| Formula | Symmetry | Functional | Calculated electronic band gap [eV] | experiment |
|---|---|---|---|---|
| Pb2HfTiO6 | P4/mmm | r2SCAN meta-GGA | 2.77 | - |
| tetragonal Pb2SSe | P4/mmm | DFT (PBE) | 0.34 | PbS0.5Se0.5 (alloy, Fm-3m): band gap 0.33 eV (300 K) |